Formula, Symmetry, Case, measured, Method, Remark, Computed E_gap [eV]
AlBNP, Pmc2₁, -1.5% biaxial strain in the (100) plane, -, SCAN, -, 1.10
yttrium scandium indium nitride (YScIn₂N₄), P2/m, -1.2% biaxial strain in the (001) plane, -, HSE, -, 2.91
ordered CdS₀.₂₅Se₀.₂₅Te₀.₅, Cm, -, -, HSE, -, 0.96
WMoRhCu, Pmmm, on the lattice of WMoRhPt, -, HSE, -, 0.00
CsNO3, Pmmn, -, -, DD-RSH-CAM, -, 8.97
PtRh₂ intermetallic, Cmcm, -, -, HISS, -, 0.00
lanthanum nickel germanide (LaNiGe), P4/nmm, on the lattice of LaRuGe, -, HSE, -, 0.00
ordered Hg₀.₅Zn₀.₅S₀.₅Se₀.₅, R3m, -, -, HSE, -, 0.68
ordered Cs₀.₅Rb₀.₅LiTe, P4mm, -, -, HSE, -, 2.99
Hf₂ZrS₂Se₄, C2/m, -, -, optB88-vdW, -, 0.58
MnRh2In, R-3m, -, -, AM05+SOC, -, 0.00
lanthanum gold silicide (La₂AuSi₃), P-6m2, -, -, GGA-PBEsol, -, 0.00
Hf₂TiSe₃S₃, P1, -, -, HSE06+D3(BJ), -, 0.74
Ba2AgAuSb2, Pc, -0.5% uniaxial strain along [100], -, r2SCAN+SOC, -, 0.00
manganese cadmium oxide (MnCd₃O₄), Pmmm, -, -, GGA-PBEsol, not the ground state, 0.00
MnSi2, Fm-3m, -, -, HSE, -, 0.00
3R-MoS₂, -, +1% uniaxial strain along [0001], -, rev-vdW-DF2, -, 0.90
potassium sodium gold phosphide (KNa₂Au₃P₂), R-3m, +1.5% shear strain between [1-100] and [0001], -, HSE, -, 0.89
ordered AlSb₀.₅As₀.₅, P-4m2, 2 + 2 superlattice, -, HSE, -, 1.77
Zr₃Ti₃Mn₂CoPd₃, Cmm2, -, -, DFT-LDA, -, 0.00
vanadium molybdenum fluoride (VMoF₆), R-3, +2.25% uniaxial strain along [11-20], -, HISS, -, 3.75
Cs₂BaCaZnSe₄, Cm, +2% biaxial strain in the (010) plane, -, DFT-LDA, -, 1.38
wurtzite ZnTe, P63mc, -, "ZnTe (P63mc): band gap = 2.3 eV (nanostructure, micro-photoluminescence of single nanowires at room temperature)", DFT-LDA, -, 1.04
Pb3SnS2Te2, P3m1, at 6 GPa, -, r²SCAN, -, 0.00